DFT results

CoAl2 (Cmmm), at 10 GPa | DFT (PBE) | atomic volume 12.1 Å³ per atom
Ca2MgH4P2O10 (P-1), -1% biaxial strain in the (001) plane | MACE-MPA-0 (machine-learned potential) | atomic volume 10.1 Å³ per atom [experimental value: unstrained Ca2MgH4P2O10 (P-1): volume = 9.77 Å³/atom (diffraction)]
hexagonal LaOs3Pb2 (#191), under an applied pressure of 3 GPa | DFT (PBEsol) | atomic volume 20.2 Å³ per atom
tetragonal ordered In0.2Ga0.8N (#119) | LAK | atomic volume 12.6 Å³ per atom
tetragonal Ba2RuTaO6 (#123), +3% equibiaxial strain in (001) | DFT (PBE) | atomic volume 14.3 Å³ per atom
tetragonal ordered Hf0.5Ti0.5Sn0.5Si0.5O4 (#119), under an applied pressure of 8 GPa | SevenNet-0 (machine-learned potential) | atomic volume 11.2 Å³ per atom
rhombohedral TiSiC2 (#160), uniaxially strained by +2% along [0001] | DFT (PBE) | atomic volume 12.0 Å³ per atom
orthorhombic RuTaO4 (#65) | MACE-MPA-0 (machine-learned potential) | atomic volume 11.6 Å³ per atom
cubic ordered Cd0.75Zn0.25S (#215) | PET-OMat-S (machine-learned potential) | atomic volume 24.5 Å³ per atom
tetragonal MgO (#136) | r2SCAN meta-GGA | atomic volume 12.3 Å³ per atom [experimental value: MgO (Fm-3m): volume = 9.35 Å³/atom (300 K, diffraction)]
KCu2PBr (I4mm), at 2 GPa | DFT (PBE) | atomic volume 21.1 Å³ per atom
rock-salt KBr | PET-OMAD-S (machine-learned potential) | atomic volume 35.1 Å³ per atom [experimental value: volume = 35.69 Å³/atom (diffraction)]
fluorite CaF2, -3% equibiaxial strain in (001) | PBE+D3(BJ) | atomic volume 13.0 Å³ per atom [experimental value: unstrained CaF2 (Fm-3m): volume = 13.59 Å³/atom (diffraction)]
Na4AgAlSn2 (C2/m) | DFT (PBEsol) | atomic volume 26.0 Å³ per atom
rhombohedral ordered GeTe0.25Se0.75 (#160), under an applied pressure of 2 GPa | DFT-LDA | atomic volume 21.9 Å³ per atom
cubic V6GaSn (#200), spins antiparallel between neighbouring (111) planes | DFT (PBEsol) | atomic volume 14.0 Å³ per atom